formula  symmetry  case  functional  remark  result  observed
GaB2N2P  Amm2  -  rVV10  -  V/N 14 Å³/atom  -
vanadium nickel silicide (VNiSi)  F-43m, no. 216  -  DFT-r2SCAN  doubtful: it includes the strain energy of another functional's geometry  formation energy -0.4 eV atom⁻¹  -
aluminum nitride (AlN)  -  +0.75% uniaxial strain along [11-20]  DFT-PBEsol  -  a-axis length 3.114 Å; unit-cell edge length c 4.976 Å; calculated density 3.242 g/cm^3; mean nearest-neighbour (NN) spacing 1.892 Å; shortest Al–X distance (X in the first shell) 1.892 Å; first-shell Al bond distance (max.) 1.904 Å  unstrained AlN (P63mc): a = 3.111, c = 4.98 Å; unstrained AlN (hexagonal, P63mc): density 3.255 g/cm³ (298 K)
Mn-Zn compound MnZn3  P4/mmm, no. 123  -0.8% biaxial strain in the (001) plane  PET-OMat-S (machine-learned potential)  -  V/N 13 Å³/atom  unstrained MnZn3 (Pm-3m): volume 14.38 Å³/atom (diffraction)
cubic KO3Ta  -  started as R3c  DFT-PBEsol  -  calculated electronic band gap 2.1 eV  band gap 3.5 eV (powder, diffuse reflectance)
manganese tin oxide (Mn3SnO8)  P63mc, no. 186  -  PBE+U  -  a-axis length 5.821 Å; unit-cell edge length c 9.426 Å  -
Sn2SeS3  -  sheet  DFT-PBE  -  valence band maximum below the vacuum level 6.5 eV  -
lead tin arsenide (PbSnAs2)  R3m, no. 160  -  SevenNet-l3i5+D3(BJ) (machine-learned potential)  -  V/N 33 Å³/atom  -
HT-clinoenstatite MgO3Si  -  +1.5% biaxial strain in the (001) plane  DFT-PBE  -  V/N 11 Å³/atom  unstrained MgO3Si (Pbca): volume 10.43 Å³/atom (diffraction)
lead cadmium telluride (PbCdTe2)  Pmn21, no. 31  -  PET-MAD-S 1.6 (machine-learned potential)  -  compression modulus 36 GPa  -
Co-Ni-Cu compound Co2NiCu  I4/mmm, no. 139  -  TPSS  -  total magnetic moment per atom 1.0 μ_B/atom  -
CdZnSnO4  Imma  -  HSE06@PBE  -  calculated smallest direct gap 2.082 eV  -
zinc gold indium oxide (ZnAuInO4)  R3m, no. 160  -  DFT-PBEsol  -  a-axis length 3.526 Å; unit-cell edge length c 25.25 Å; calculated density 8.083 g/cm^3; mean nearest-neighbour (NN) spacing 2.076 Å  -
SSe4Zn5  R3m, no. 160  +1% biaxial strain in the (0001) plane  WC  -  V/N 22 Å³/atom  -
anatase O2Ti  I41/amd, no. 141  +3% biaxial strain in the (100) plane  DFT-HSE06  -  calculated electronic band gap 3.7 eV  unstrained O2Ti (anatase, I41/amd): band gap 3.2 eV (bulk)
hcp Ta  P63/mmc  -  MACE-MPA-0 (machine-learned potential)  -  relative total energy (P42/mnm phase taken as zero) 239.3 meV atom⁻¹  -